Simulation summary

PET-OMat-S (machine-learned potential) gives tetra-auricupride (CuAu) (+0.5% biaxial strain in the (001) plane) (remark: doubtful: it relaxed to a cell whose proportions differ from the given one's by over 8%; without LO-TO splitting) an ω_max(Γ) of 187 1/cm. DFT-PBEsol gives LuSi2NbO8 (I-4m2) a heat of formation of -3.1 eV/atom. DFT (LDA) predicts that an atomically thin sheet of HfTeSe has a WF of 5.0 eV. DFT-PBE predicts that ordered W0.75Mo0.25B2 (P3m1) (+2.25% shear strain between [11-20] and [1-100]) has a theoretical band gap Eg of 0.0 eV. SCC-DFTB (tight binding) gives 4H-Ag (started as P63/mmc) a N(E) within ~0.2 eV of EF of 0.342 states/eV per atom, an average band velocity magnitude at EF of 11.54 10⁵ m/s and an E − E_fcc of 1.80 meV/atom. rev-vdW-DF2 predicts that 1T-PtSe2 (P-3m1) (+0.75% shear strain between [1-100] and [0001]) (remark: without LO-TO splitting) has an ω_max(Γ) of 220 1/cm. CHGNet 0.3.0 (machine-learned potential) gives ZnSnSi2O6 (C2/c) (+0.75% biaxial strain in the (100) plane) an average volume per atom of 14 Å³/atom. HSE06@PBE gives ordered Ge1.5Si1.5N4 (R3) (-0.8% biaxial strain in the (0001) plane) a theoretical band gap Eg of 4.8 eV. DFT-PBEsol predicts that WTiN2 (P-6m2) has a heat of formation of -1.1 eV/atom. DFT-PBE predicts that GaCa4LiAs4 (Cm) (+2.4% uniaxial strain along [001]) has a strain energy of 1.865 meV/atom and a uniaxial tensile stress (negative in compression) of 1.036 GPa. DFT-PBEsol gives AlGaYN3 (C2/m) (remark: doubtful) a direction-averaged hole mass mh (harmonic mean) of 0.683 m₀. DFT-PBE predicts that an atomically thin sheet of ZnCuPCl (on the lattice of MnZnPCl) has a magnetization M of 0.1 μ_B/atom. DFT-PBEsol predicts that TaNb2VO10 (Pm) has a heat of formation of -2.7 eV/atom. r2SCAN+D3(BJ) gives InAs (-2.4% biaxial strain in the (001) plane, other dimensions held) a lowest zone-center optical phonon frequency (negative if imaginary) of 227.2 1/cm. DFT-PBE predicts that BiPb (C2/m) (+0.8% biaxial strain in the (001) plane) has a N(E) within ~0.2 eV of EF of 0.543 states/eV per atom, a strain energy of 0.220 meV/atom and a mean biaxial stress (tension positive) of 0.203 GPa. DFT-PBEsol predicts that SnS (Pnma) (-0.8% biaxial strain in the (010) plane) (remark: doubtful) has a relative permittivity εr (electronic contribution, averaged over directions) of 19.48 and a directionally averaged long-wavelength refractive index of 4.413. In experiments on SnS (Pnma), the refractive index is 3.6 (single crystal, doped, infrared reflectivity). In experiments on unstrained SnS (Pnma), the electronic permittivity is 14 (single crystal, along c, 300 K, oscillator fit to polarised far-infrared reflectivity).